Simulation summary

- VWO4 [P-1]: HSE06 theoretical direct band gap 1.27 eV
- CaBi2O4 [C2/c]: HSE06 theoretical direct band gap 3.72 eV, theoretical energy gap including spin-orbit interaction 3.56 eV, theoretical SOC-corrected minimum direct gap 3.62 eV
- GaCrWO6 [P42nm]: HSE06 theoretical direct band gap 3.04 eV, theoretical energy gap including spin-orbit interaction 2.99 eV
- Co2IrO6 [P4_2/mnm]: HSE06 theoretical direct band gap 1.27 eV
- K2AcNpS4 [P2/m]: HSE06 theoretical direct band gap 1.89 eV
- C10H8Cl2Fe [C2/c]: HSE06 theoretical direct band gap 4.92 eV, theoretical energy gap including spin-orbit interaction 4.86 eV
- K2LiTa6O12(PO4)3 [P1]: r²SCAN theoretical direct band gap 3.71 eV, theoretical energy gap including spin-orbit interaction 3.61 eV
- Rb2MnBr2Cl2 [Immm]: HSE06 theoretical direct band gap 4.94 eV
- BaTi2O5 [C2/m]: HSE06 theoretical direct band gap 3.92 eV, theoretical energy gap including spin-orbit interaction 3.38 eV [lab value: BaTi2O5 (C2): optical gap 3.4 eV (roughly, at an unstated temperature, from the optical absorption edge, on a single crystal)]
- LiAgCl2 [I-42d]: HSE06 theoretical direct band gap 4.11 eV, theoretical energy gap including spin-orbit interaction 4.06 eV
- CsK2SbF6 [R3]: HSE06 theoretical direct band gap 5.80 eV, theoretical energy gap including spin-orbit interaction 5.78 eV, theoretical SOC-corrected minimum direct gap 5.78 eV
- NaPbCl3 [Cmcm]: HSE06 theoretical direct band gap 4.53 eV, theoretical energy gap including spin-orbit interaction 3.56 eV, theoretical SOC-corrected minimum direct gap 3.85 eV